NbW2Si6 in C2/m, #12 was studied in DFT (PBE), where its atomic volume equals 14.0 Å3/atom.
When GeSe2 (P21/c) is measured, the band gap is 2.5 eV (crystalline). germanium diselenide in Fdd2, #43 was studied in HSE06 hybrid DFT, where its theoretical lowest direct band-gap energy E_dir equals 2.586 eV.
Experiment gives NbCrN (P4/nmm) a volume of 11.36 Å³/atom (diffraction). Z phase (NbCrN) was studied in PET-OMAD-S (machine-learned potential), where its atomic volume equals 10.9 Å3/atom.
Within DFT (PBEsol), a (11-20)-oriented surface of AgGaSeTe in P3m1, #156 (t_film = 9.6 Å) is found to have a γ_surf of -0.13 J m⁻².
A (1 1 0)-oriented surface of rubidium bromide in Pm-3m, #221 (t_film = 11.2 Å) was studied in PBE+D3(BJ) (remark: doubtful: it includes the strain energy of another functional's geometry), where its γ_surf equals 0.28 J m⁻².
LiAg in P4/mmm was studied in LAK, where its ρλ along the c-axis equals 10.42 10⁻¹⁶ Ω m².
Within DFT (PBEsol), In5PAs4 in R3m is found to have an atomic volume of 27.7 Å3/atom.
Within MACE-MPA-0 (machine-learned potential), ordered Na0.5Li1.5CO3 in C2/m, #12 (remark: doubtful: the cell and its end members may not have kept one structure) is found to have a formation energy referenced to the C2/m phases of Na2CO3 and Li2CO3 of 33.52 meV per atom.
ordered NiSi0.75Ge0.25 in Pm, #6 was studied in DFT (PBE), where its theoretical electronic band gap equals 0.00 eV.
A sheet of PbSnI4 in P2/m (1 layer) was studied in PBEsol+D3 (remark: doubtful: it includes the strain energy of another functional's geometry), where its formation energy from the elements equals -0.81 eV atom⁻¹.
Sc2SeTe2 in R-3m was studied in optB88-vdW, where its density of states within about 0.2 eV of the Fermi energy equals 0.088 states/eV per atom.
Within PET-OMat-S (machine-learned potential), Sn2PbMg3Se6 in C2/m, #12 is found to have a G_Hill of 27.59 GPa, a VRH-averaged elastic modulus E of 70.86 GPa, a highest zone-center phonon frequency of the computed cell of 218.9 1/cm, a formation energy referenced to the R-3m phases of PbMgSe2 and SnMgSe2 of 0.657 meV per atom, a VRH Poisson's ratio of 0.284 and a polycrystalline longitudinal elastic wave velocity vl of 4.071 km/s.
The (010) surface of Nb2Cr2CN in P21/m (6.1 Å film) was studied in DFT (PBEsol), where its vacuum work function equals 3.86 eV.
Within DFT-LDA, a nanosheet of alpha-titanium trichloride in R-3, #148 (2 ML) is found to have a maximum local spin moment of 0.721 μ_B.
LaCu2Ni3 in P6/mmm, #191 was studied in SCAN (remark: doubtful: it includes the strain energy of another functional's geometry), where its formation energy referenced to the P6/mmm phases of LaNi5 and LaCu5 equals -16.84 meV per atom.
As measured, BiI (C2/m) has a band gap of 0.12 eV (at 316 K, by angle-resolved photoemission, on a single crystal). beta-BiI in C2/m was studied in PBE+D3(BJ), where its theoretical widest band gap in the vicinity of the Fermi level equals 0.608 eV and its theoretical highest occupied to lowest unoccupied eigenvalue gap equals 0.608 eV.